Computed values

DFT-PBE gives a neutral aluminum vacancy (site 5 of 5) in Al5As2GaSb4 (space group C2) (36-atom cell, chemical potentials of the pure elements) (remark: doubtful: it includes the strain energy of another functional's geometry) a defect formation enthalpy ΔHf of 2.3 eV.
r2SCAN+D3(BJ)-ATM gives substitutional tin on the aluminum site in yttrium orthoaluminate (YAlO3) (space group R32) (1-in-8 replacement) a net spin magnetic moment per cell of 1 Bohr magnetons and a largest single-site spin moment (m_max) of 0.150 Bohr magnetons.
DFT-r2SCAN gives HfNb2TiC4 (space group C2/m) a D(E) averaged from about 0.2 eV below to about 0.2 eV above EF of 0.302 states/eV per atom.
DFT-PBEsol gives the (11-20) surface of MnSiSb2 (space group P3m1) (6.0 Å film) a vacuum work function of 4.8 eV.
DFT-PBE predicts that PbSSnTe (space group R3m) has a mean atomic volume of 30 Å³ per atom.
PET-OMAD-S (machine-learned potential) gives AgAuHg2I2Te2 (space group Pmc21) a mean atomic volume of 33 Å³ per atom.
PET-OMat-S (machine-learned potential) gives a CrNbP2W2(110) slab (space group P4mm) (4.5 Å thick film) a γ_surf of 1.8 J/m².
DFT-PBE gives a FeNi(11-20) slab (space group P-6m2) (7.4 Å thick film) (remark: doubtful: it includes the strain energy of another functional's geometry) a γ_surf of 2.4 J/m².
PBE+D3(BJ) gives a 2D form of ClInS4Sb2 (space group C2/m) (1-layer-thick film) an energy of cleavage of 0.5 J/m².
DFT-PBEsol gives a B2 nickel monoaluminide(110) slab (space group Pm-3m) (10.2 Å thick film) a vacuum work function of 4.9 eV. In the lab, it shows a work function of 4.81 eV (CsCl structure (B2), (110) face, photoemission low-energy cutoff).
DFT-r2SCAN predicts that substitutional lead on the indium site in AlGaIn2O6 (space group P-6m2) (1-in-6 replacement) has a net spin magnetic moment per cell of 0.960 Bohr magnetons and a largest single-site spin moment (m_max) of 0.252 Bohr magnetons.
DFT-PBEsol gives a GeSi2Sn(11-20) slab (space group R3m) (4.1-Å-thick slab passivated with hydrogen) an electron affinity of 3.1 eV.
PET-OMAD-S (machine-learned potential) gives a MoW(010) slab (space group Cmmm) (13.4 Å thick film) a γ_surf of 3.2 J/m².
LDA (VWN) gives a 2D form of Se4SnTi (space group P2/m) (2 layers thick) a D(E) averaged from about 0.2 eV below to about 0.2 eV above EF of 0.232 states/eV per atom.
HSE06@PBE predicts that rhombohedral germanium telluride has a computed band gap of 0.7 eV. In experiments on it, the optical gap is 0.8 eV (crystalline, approximate absorption edge, probably Burstein-shifted above the true gap).
HSE06@PBE gives a gamma-yttrium pyrosilicate(010) slab (5.4 Å thick film) an ionization potential (IP) of 7.6 eV.
r2SCAN+D3(BJ) gives Zr2Ta5C7 (space group C2/m) a D(E) averaged from about 0.4 eV below to about 0.4 eV above EF of 0.273 states/eV per atom.
DFT-r2SCAN gives a Mo3Nb2(001) slab (space group C2/m) (13.7 Å thick film) a γ_surf of 3.0 J/m².
DFT-PBEsol gives a wurtzite aluminum nitride(10-10) slab (space group P63mc) (8.1 Å thick film) (remark: doubtful: it includes the strain energy of another functional's geometry) a γ_surf of 2.2 J/m².
DFT-r2SCAN predicts that a NbO5Ta(010) slab (space group P21/m) (7.7 Å thick film) has an ionization potential (IP) of 6.8 eV.
r2SCAN+D3(BJ) predicts that HfSSe3Zr (space group C2/m) has a hole effective mass (harmonic mean over directions) of 0.282 m_0.
DFT-PBEsol gives AuCuInSn (space group P3m1) a mean atomic volume of 20 Å³ per atom.
DFT-PBEsol gives a B11 AgZr(110) slab (space group P4/nmm) (9.7 Å thick film) a D(E) averaged from about 0.2 eV below to about 0.2 eV above EF of 0.826 states/eV per atom.
DFT (LDA) predicts that MoAl5 (space group P6322) has a D(E) averaged from about 0.4 eV below to about 0.4 eV above EF of 0.203 states/eV per atom.